When C15 Al2Ca is calculated with DFT-r2SCAN, the free-carrier plasma frequency is 6.0 eV, the square root of the mean-square Fermi velocity is 0.85 ×10⁶ m/s, the DOS at E_F summed over both spin channels is 0.41 per eV per atom, the electron–phonon mass-enhancement parameter λ is 0.34, the λ_tr is 0.33 and the phonon energy at which the cumulative transport electron-phonon coupling reaches half its total is 26 meV.

We ran PBEsol + SOC on Sn4Ni3 [C2/m] and found that its free-carrier plasma frequency is 4.9 eV, its square root of the mean-square Fermi velocity is 0.64 ×10⁶ m/s, its ω_log is 14 meV, its Allen–Dynes root-mean-square phonon frequency ω_2 is 16 meV, its Eliashberg function moment 2∫ω α²F(ω) dω is 67 meV² and its λ-weighted median phonon energy is 15 meV.

When WTa [Pm-3m] is calculated with PBEsol + SOC, the free-carrier plasma frequency is 8.0 eV, the square root of the mean-square Fermi velocity is 0.69 ×10⁶ m/s, the DOS at E_F summed over both spin channels is 0.85 per eV per atom, the electron–phonon mass-enhancement parameter λ is 0.38, the λ_tr is 0.36 and the phonon energy at which the cumulative transport electron-phonon coupling reaches half its total is 19 meV.

We ran DFT-r2SCAN on NiNb4P [P4/mcc] and found that its free-carrier plasma frequency is 3.0 eV, its square root of the mean-square Fermi velocity is 0.27 ×10⁶ m/s, its ω_log is 20 meV, its Allen–Dynes root-mean-square phonon frequency ω_2 is 22 meV, its Eliashberg function moment 2∫ω α²F(ω) dω is 270 meV² and its λ-weighted median phonon energy is 19 meV.

When Pt3Ta [Pmmn] is calculated with PBEsol + SOC, the plasma frequency along the a axis is 3.6 eV, the ħω_p,b is 3.4 eV and the Drude plasma energy ħω_p in the c direction is 2.2 eV.

We ran DFT-r2SCAN on YNiSi [Pnma] and found that its plasma frequency along the a axis is 2.9 eV, its ħω_p,b is 4.4 eV and its Drude plasma energy ħω_p in the c direction is 3.1 eV.

We ran PBEsol + SOC on CaMg2Au [Cmcm] and found that its free-carrier plasma frequency is 4.1 eV, its square root of the mean-square Fermi velocity is 0.57 ×10⁶ m/s, its DOS at E_F summed over both spin channels is 0.48 per eV per atom, its electron–phonon mass-enhancement parameter λ is 0.23, its λ_tr is 0.23 and its phonon energy at which the cumulative transport electron-phonon coupling reaches half its total is 16 meV.

When In2Sc2N [R-3m] is calculated with DFT-r2SCAN, the free-carrier plasma frequency is 5.0 eV, the square root of the mean-square Fermi velocity is 0.57 ×10⁶ m/s, the ω_log is 17 meV, the Allen–Dynes root-mean-square phonon frequency ω_2 is 28 meV, the Eliashberg function moment 2∫ω α²F(ω) dω is 370 meV² and the λ-weighted median phonon energy is 17 meV.

When ScZrNi2Al4 [Amm2] is calculated with DFT-r2SCAN, the free-carrier plasma frequency is 3.3 eV, the square root of the mean-square Fermi velocity is 0.51 ×10⁶ m/s, the DOS at E_F summed over both spin channels is 0.26 per eV per atom, the electron–phonon mass-enhancement parameter λ is 0.17, the λ_tr is 0.19 and the phonon energy at which the cumulative transport electron-phonon coupling reaches half its total is 20 meV.

We ran PBEsol + SOC on rock-salt YSb [Fm-3m] and found that its free-carrier plasma frequency is 2.7 eV, its square root of the mean-square Fermi velocity is 0.72 ×10⁶ m/s, its ω_log is 15 meV, its Allen–Dynes root-mean-square phonon frequency ω_2 is 18 meV, its Eliashberg function moment 2∫ω α²F(ω) dω is 35 meV² and its λ-weighted median phonon energy is 20 meV.

When Cu4KSe3 [P4/mmm] is calculated with DFT-r2SCAN, the free-carrier plasma frequency is 2.3 eV, the square root of the mean-square Fermi velocity is 0.32 ×10⁶ m/s, the ω_log is 6.9 meV, the Allen–Dynes root-mean-square phonon frequency ω_2 is 10 meV, the Eliashberg function moment 2∫ω α²F(ω) dω is 35 meV² and the λ-weighted median phonon energy is 6.1 meV.

When Ho2Ni2Pb [Cmmm] is calculated with DFT-r2SCAN, the free-carrier plasma frequency is 4.7 eV, the square root of the mean-square Fermi velocity is 0.55 ×10⁶ m/s, the DOS at E_F summed over both spin channels is 0.57 per eV per atom, the electron–phonon mass-enhancement parameter λ is 0.40, the λ_tr is 0.46 and the phonon energy at which the cumulative transport electron-phonon coupling reaches half its total is 10 meV.

When NiNdC2 [Amm2] is calculated with DFT-r2SCAN, the free-carrier plasma frequency is 3.2 eV, the square root of the mean-square Fermi velocity is 0.36 ×10⁶ m/s, the DOS at E_F summed over both spin channels is 0.39 per eV per atom, the electron–phonon mass-enhancement parameter λ is 0.62, the λ_tr is 0.67 and the phonon energy at which the cumulative transport electron-phonon coupling reaches half its total is 33 meV.

When Tm2AlSi2 [Immm] is calculated with DFT-r2SCAN, the free-carrier plasma frequency is 4.3 eV, the square root of the mean-square Fermi velocity is 0.52 ×10⁶ m/s, the ω_log is 21 meV, the Allen–Dynes root-mean-square phonon frequency ω_2 is 28 meV, the Eliashberg function moment 2∫ω α²F(ω) dω is 360 meV² and the λ-weighted median phonon energy is 23 meV.

We ran DFT-r2SCAN on Ca2PdPt2 [Immm] and found that its free-carrier plasma frequency is 3.6 eV, its square root of the mean-square Fermi velocity is 0.53 ×10⁶ m/s, its ω_log is 11 meV, its Allen–Dynes root-mean-square phonon frequency ω_2 is 14 meV, its Eliashberg function moment 2∫ω α²F(ω) dω is 47 meV² and its λ-weighted median phonon energy is 10 meV.

When BiBa2 [I4/mmm] is calculated with DFT-r2SCAN, the plasma frequency along the a axis is 2.2 eV and the Drude plasma energy ħω_p in the c direction is 0.49 eV.

We ran DFT-r2SCAN on Chevrel-phase Mo3S4 and found that its free-carrier plasma frequency is 1.7 eV, its square root of the mean-square Fermi velocity is 0.18 ×10⁶ m/s, its DOS at E_F summed over both spin channels is 0.61 per eV per atom, its electron–phonon mass-enhancement parameter λ is 1.32, its λ_tr is 1.35 and its phonon energy at which the cumulative transport electron-phonon coupling reaches half its total is 15 meV.

We ran PBEsol + SOC on orthorhombic SnPd2 and found that its free-carrier plasma frequency is 4.7 eV, its square root of the mean-square Fermi velocity is 0.60 ×10⁶ m/s, its DOS at E_F summed over both spin channels is 0.39 per eV per atom, its electron–phonon mass-enhancement parameter λ is 0.35, its λ_tr is 0.37 and its phonon energy at which the cumulative transport electron-phonon coupling reaches half its total is 9.4 meV.

We ran DFT-r2SCAN on NiNb4Si [P4/mcc] and found that its free-carrier plasma frequency is 2.8 eV, its square root of the mean-square Fermi velocity is 0.22 ×10⁶ m/s, its DOS at E_F summed over both spin channels is 0.93 per eV per atom, its electron–phonon mass-enhancement parameter λ is 0.63, its λ_tr is 0.63 and its phonon energy at which the cumulative transport electron-phonon coupling reaches half its total is 18 meV. In the lab, it shows an electron–phonon coupling constant of 0.6 (by McMillan's formula, from heat capacity).

When AlAg4Mg [Amm2] is calculated with DFT-r2SCAN, the plasma frequency along the a axis is 7.5 eV, the ħω_p,b is 8.6 eV and the Drude plasma energy ħω_p in the c direction is 7.5 eV.

When In2Ir2Sr [I4/mmm] is calculated with PBEsol + SOC, the plasma frequency along the a axis is 3.5 eV and the Drude plasma energy ħω_p in the c direction is 4.5 eV.

We ran DFT-r2SCAN on ScPd6Sb [P4/mmm] and found that its free-carrier plasma frequency is 3.3 eV, its square root of the mean-square Fermi velocity is 0.45 ×10⁶ m/s, its DOS at E_F summed over both spin channels is 0.31 per eV per atom, its electron–phonon mass-enhancement parameter λ is 0.35, its λ_tr is 0.34 and its phonon energy at which the cumulative transport electron-phonon coupling reaches half its total is 10 meV.

We ran DFT-r2SCAN on BiZrMg [P4/nmm] and found that its plasma frequency along the a axis is 3.5 eV and its Drude plasma energy ħω_p in the c direction is 0.62 eV.

We ran DFT-r2SCAN on Pt5MgP [P4/mmm] and found that its plasma frequency along the a axis is 4.4 eV and its Drude plasma energy ħω_p in the c direction is 4.5 eV.